Within r2SCAN, the (010) surface of Al5PAs3Sb [Imm2] (8.2 Å film) is found to have a valence band maximum below the vacuum level of 5.21 eV.

A two-dimensional (2D) nanosheet of ordered In0.5Ga0.5S [R3m] (2 monolayers) was studied in PBEsol (remark: doubtful), where its valence band maximum below the vacuum level equals 6.35 eV.

Within AM05, the (11-20) surface of SrMgSeTe [R3m] (4.3 Å film) is found to have a valence band maximum below the vacuum level of 4.58 eV.

Within PBE+D3, the (010) facet of Ga3PAs2 [Imm2] (17.8 Å slab) is found to have a valence band maximum below the vacuum level of 4.97 eV.

A two-dimensional (2D) nanosheet of WTeS [C2/m] (1-layer) was studied in r2SCAN, where its valence band maximum below the vacuum level equals 4.97 eV.

Within PBEsol+D3(BJ), a thin (110)-oriented layer of InSb (around 9 Å in thickness) is found to have a valence band maximum below the vacuum level of 4.48 eV.

Within rev-vdW-DF2, a two-dimensional (2D) nanosheet of ordered GaSe0.5S0.5 [C2/m] (2 monolayers) is found to have a valence band maximum below the vacuum level of 5.84 eV.

The (100) surface of CdZn2S2Se [Imm2] (8.0 Å film) was studied in PBE, where its valence band maximum below the vacuum level equals 5.87 eV.

A two-dimensional (2D) nanosheet of GeCrTe3 was studied in PBE, where its valence band maximum below the vacuum level equals 4.81 eV.

The (100) surface of Li2AgSb [Cmcm] (12.1 Å film) was studied in HSE06@PBE, where its valence band maximum below the vacuum level equals 3.64 eV.

The (100) facet of ordered AlAs0.4Sb0.6 [I-4m2] (8.5 Å slab) was studied in PBE, where its valence band maximum below the vacuum level equals 4.88 eV.

Within HSE06@PBE, the (110) facet of cubic diamond (C) (3.8 Å layer with hydrogen surface passivation) is found to have a valence band maximum below the vacuum level of 4.48 eV.

A sheet of 2H-WSSe [P63mc] (3 layers) was studied in r²SCAN+rVV10 (remark: doubtful), where its valence band maximum below the vacuum level equals 3.92 eV.

Within r2SCAN, the (110) facet of LiSi2N3 [Cmc2_1] (13.8 Å slab) is found to have a valence band maximum below the vacuum level of 5.69 eV.

Within PBEsol, the (11-20) facet of wurtzite InAs [P6_3mc] (10.7 Å slab) is found to have a valence band maximum below the vacuum level of 5.03 eV. In the lab, InAs (F-43m) shows an ionisation energy of 5.31 eV (photothreshold).

Within SCAN, a two-dimensional (2D) nanosheet of BiSbSe2Te [R3m] (1-layer) is found to have a valence band maximum below the vacuum level of 5.77 eV.

Within PBEsol, a two-dimensional (2D) nanosheet of In5AlTe6 (remark: doubtful) is found to have a valence band maximum below the vacuum level of 5.39 eV.

A two-dimensional (2D) nanosheet of W2MoS6 was studied in PBEsol, where its valence band maximum below the vacuum level equals 5.82 eV.

Within vdW-DF-C09, a sheet of MgPb3O4 [I4mm] (1 layer) (remark: doubtful) is found to have a valence band maximum below the vacuum level of 4.31 eV.

Within PBE, the (100) facet of Na2TeO3 [Pma2] (5.3 Å slab) is found to have a valence band maximum below the vacuum level of 4.03 eV.

The (0001) facet of hexagonal La2O3 (12.4 Å slab) was studied in PBE, where its valence band maximum below the vacuum level equals 5.56 eV.

The (11-20) facet of CuPt-ordered In0.5Al0.5P [R3m] (10.0 Å slab) was studied in PBE, where its valence band maximum below the vacuum level equals 5.45 eV.

A sheet of AsP was studied in r²SCAN+rVV10, where its valence band maximum below the vacuum level equals 4.72 eV.

Within LDA, a two-dimensional (2D) nanosheet of 2H-WS2 (1-layer) is found to have a valence band maximum below the vacuum level of 5.94 eV. As measured, WS2 (R3m) has an ionisation energy of 5.74 eV (film, 1 layer).

The (11-20) facet of ordered CdS0.25Se0.25Te0.5 [R3m] (6.6 Å slab) was studied in r2SCAN, where its valence band maximum below the vacuum level equals 5.71 eV.

The (11-20) facet of ordered In0.5Al0.5Sb [R3m] (9.1 Å slab) was studied in SCAN, where its valence band maximum below the vacuum level equals 4.93 eV.

Within r2SCAN, the (010) facet of ordered Hf0.5Zr0.5O2 [Pmmn] (5.4 Å slab) is found to have a valence band maximum below the vacuum level of 4.94 eV.

The (0001) facet of β-Ge3N4 (4.7 Å slab) was studied in PBE0@PBE, where its valence band maximum below the vacuum level equals 7.31 eV.

The (10-10) facet of wurtzite BP (5.5 Å slab) was studied in AM05, where its valence band maximum below the vacuum level equals 5.26 eV.

Within PBEsol, a two-dimensional (2D) nanosheet of alpha-GeSe [Pnma] (2 monolayers) is found to have a valence band maximum below the vacuum level of 4.57 eV. Experimentally, GeSe (orthorhombic layered, Pnma) has an ionisation energy of 5.48 eV (XPS).

The (001) facet of orthorhombic BaBr2 (4.9 Å slab) was studied in PBEsol, where its valence band maximum below the vacuum level equals 7.38 eV.

Within HSEsol, the (11-20) facet of Y3C2I [P-3m1] (5.6 Å slab) is found to have a valence band maximum below the vacuum level of 3.22 eV.